h-HoMnO3: theory against experiment

Volume
- measured: 12.43 Å³/atom (diffraction)
- calculated, LDA: 11.52 Å³/atom
- calculated, HSEsol: 11.88 Å³/atom
- calculated, PBE: 12.42 Å³/atom
- calculated, revTPSS: 12.22 Å³/atom
- calculated, vdW-DF2: 13.11 Å³/atom
- calculated, BLYP: 12.82 Å³/atom
- calculated, PBEsol: 11.93 Å³/atom
- calculated, r2SCAN: 12.18 Å³/atom
- calculated, optB86b-vdW: 12.18 Å³/atom
- calculated, HSE06: 12.2 Å³/atom
- calculated, revPBE+D3: 12.27 Å³/atom
- calculated, BEEF-vdW: 12.66 Å³/atom
- calculated, PBE0: 12.2 Å³/atom
- calculated, LAK: 12.56 Å³/atom

Lattice constant c
- measured: 11.42 Å (hexagonal, LuMnO3 type, 298 K, cooled from 1100 °C, X-ray diffraction)
- measured: 11.406 Å (hexagonal, polycrystal, 298 K, X-ray diffraction)
- measured: 11.426 Å (single crystal, powder X-ray diffraction of ground crystal)
- calculated, PBEsol: 11.38 Å
- calculated, HSE06: 11.36 Å
- calculated, LDA: 11.3 Å
- calculated, r2SCAN: 11.41 Å
- calculated, r2SCAN+rVV10: 11.39 Å
- calculated, AM05: 11.38 Å
- calculated, r2SCAN+U: 11.41 Å
- calculated, PBE0: 11.37 Å
- calculated, r2SCANh: 11.38 Å
- calculated, revPBE+D3: 11.48 Å
- calculated, r2SCAN0: 11.34 Å
- calculated, PBE: 11.48 Å
- calculated, MS2: 11.4 Å
- calculated, r2SCAN+D3: 11.39 Å

Lattice constant a
- measured: 6.136 Å (hexagonal)
- calculated, r2SCAN: 6.081 Å
- calculated, PBEsol: 6.026 Å
- calculated, rev-vdW-DF2: 6.072 Å
- calculated, LDA: 5.942 Å
- calculated, BLYP: 6.193 Å
- calculated, RPBE: 6.197 Å
- calculated, r2SCAN+D4: 6.066 Å
- calculated, PBE: 6.122 Å
- calculated, HSE06: 6.098 Å
- calculated, revTPSS: 6.079 Å
- calculated, vdW-DF3-opt2: 6.06 Å
- calculated, vdW-DF2: 6.233 Å
- calculated, PBE0: 6.097 Å
- calculated, LAK: 6.15 Å